{"compound": "cubic barium metastannate", "experimental value": "shear modulus = 99.9 GPa (cubic, ceramic, 298 K, about 95% dense), Young's modulus = 244 GPa (cubic, ceramic, 298 K, about 95% dense), Poisson's ratio = 0.221 (polycrystal, 95% dense, ultrasonic pulse-echo)", "method": "AM05", "shear modulus (isotropic average) [GPa]": 95.4, "isotropic Young's modulus [GPa]": 235, "polycrystalline Poisson's ratio ν": 0.234, "elastic stiffness constant C11 [GPa]": 277, "elastic stiffness constant C12 [GPa]": 82.7, "elastic stiffness constant C13 [GPa]": 82.7}
{"compound": "cryolite-type potassium hexafluoroyttrate", "space_group": "P21/c, monoclinic", "method": "LDA", "highest phonon frequency as q → 0 including the nonanalytic term [cm^-1]": 488}
{"compound": "spinel mercury thiochromite", "method": "HSE06", "highest phonon frequency as q → 0 including the nonanalytic term [cm^-1]": 387}
{"compound": "rutile ZnF2", "space_group": "P42/mnm", "experimental value": "C33 = 192.2 GPa, C44 = 39.5 GPa, C66 = 80.7 GPa", "method": "BLYP", "elastic stiffness constant C33 [GPa]": 175, "elastic stiffness constant C44 [GPa]": 30.5, "elastic stiffness constant C66 [GPa]": 68.7}
{"compound": "caesium silver antimony chloride double perovskite", "space_group": "Fm-3m, cubic", "method": "r2SCAN", "atomisation energy per atom [eV atom⁻¹]": 2.98}
{"compound": "OsTe2", "space_group": "Pa-3", "method": "HSEsol", "computed lowest direct bandgap [eV]": 0.59}
{"compound": "orthorhombic LuCoC2", "space_group": "Amm2, orthorhombic", "method": "PBE", "Co spin moment [Bohr magnetons]": 0.00}
{"compound": "triclinic Tl4Nb2S11", "space_group": "P-1, triclinic", "method": "rev-vdW-DF2", "computed energy band gap [eV]": 1.13}
{"compound": "C15 NdPt2", "experimental value": "volume = 18.98 Å³/atom (diffraction)", "method": "BLYP", "V/N [Å3/atom]": 21.0}
{"compound": "iodargyrite (silver monoiodide)", "experimental value": "formation enthalpy = -14.9 kcal/mol (hexagonal)", "method": "r2SCAN+D4", "formation enthalpy [eV atom⁻¹]": -0.28}
{"compound": "perovskite potassium trifluorocuprate(II)", "space_group": "I4/mcm, tetragonal", "experimental value": "volume = 13.49 Å³/atom (diffraction)", "method": "BEEF-vdW", "V/N [Å3/atom]": 14.9}
{"compound": "huntite-type yttrium aluminium borate", "method": "MS2", "formation enthalpy [eV atom⁻¹]": -2.92}
{"compound": "rhombohedral lithium nitrate", "space_group": "R-3c, rhombohedral", "experimental value": "a = 4.692, c = 15.206 Å (calcite type (NaNO3 structure), hexagonal cell, 293 K)", "method": "BLYP", "a-axis length [angstrom]": 4.794, "lattice parameter c [angstrom]": 15.641}
{"compound": "cubic ZrO2", "space_group": "Fm-3m", "experimental value": "volume = 11.34 Å³/atom (diffraction)", "method": "PBE0", "V/N [Å3/atom]": 10.9}
{"compound": "orthorhombic germanium disulphide", "experimental value": "volume = 24.82 Å³/atom (diffraction)", "method": "PBE+D3", "V/N [Å3/atom]": 25.2}
{"compound": "orthorhombic germanium(II) sulfide", "space_group": "Pnma, orthorhombic", "experimental value": "smallest direct gap = 1.7 eV (single crystal, 20 K, photoreflectance)", "method": "optB86b-vdW", "computed lowest direct bandgap [eV]": 1.18}